{"formula": "Fe4HfNb", "sg": "F-43m", "xc": "r2SCAN", "average volume per atom [Å3/atom]": 14.1}
{"formula": "Cu2IrO4", "sg": "P-1", "xc": "r2SCAN", "average volume per atom [Å3/atom]": 10.3}
{"formula": "IrPtS5Zr", "sg": "P21/m", "xc": "r²SCAN+rVV10", "average volume per atom [Å3/atom]": 19.6}
{"formula": "FePd2", "sg": "I4/mmm", "xc": "r2SCAN", "average volume per atom [Å3/atom]": 14.2}
{"formula": "AlN5Ti3", "sg": "I41/amd", "xc": "r2SCAN", "average volume per atom [Å3/atom]": 10.2}
{"formula": "Zn2TiMoN4", "sg": "Pm", "xc": "r2SCAN", "average volume per atom [Å3/atom]": 11.1}
{"formula": "Ti5Cr2C7", "sg": "P-1", "xc": "r2SCAN", "average volume per atom [Å3/atom]": 9.7}
{"formula": "MgMnO4Sc", "sg": "R3m", "xc": "r²SCAN+U", "average volume per atom [Å3/atom]": 11.3}
{"formula": "SiTeSe", "sg": "C2/m", "xc": "r²SCAN+rVV10", "average volume per atom [Å3/atom]": 31.8}
{"formula": "Ni2O5Zn2", "sg": "C2/m", "xc": "r²SCAN+U", "average volume per atom [Å3/atom]": 10.0}
{"formula": "Ag4Hg3Se9Sn2", "sg": "P1", "xc": "r²SCAN+rVV10", "average volume per atom [Å3/atom]": 26.9}
{"formula": "CMn5P2", "sg": "Pmna", "xc": "r²SCAN+rVV10", "average volume per atom [Å3/atom]": 12.9}
{"formula": "B5Ca3La3O15", "sg": "P63mc", "xc": "r²SCAN0", "average volume per atom [Å3/atom]": 11.6, "experimental value": "volume = 11.81 Å³/atom (293 K, diffraction)"}
{"formula": "gamma-magnesium orthogermanate", "xc": "r2SCAN", "average volume per atom [Å3/atom]": 10.0, "experimental value": "volume = 10.01 Å³/atom (diffraction)"}
{"formula": "YGa3N4", "sg": "P3m1", "xc": "r2SCAN", "average volume per atom [Å3/atom]": 12.4}
{"formula": "manganese sesquioxide (Mn2O3)", "sg": "C2/c", "xc": "r²SCAN+U", "average volume per atom [Å3/atom]": 10.4, "experimental value": "Mn2O3 (Ia-3): volume = 10.45 Å³/atom (diffraction)"}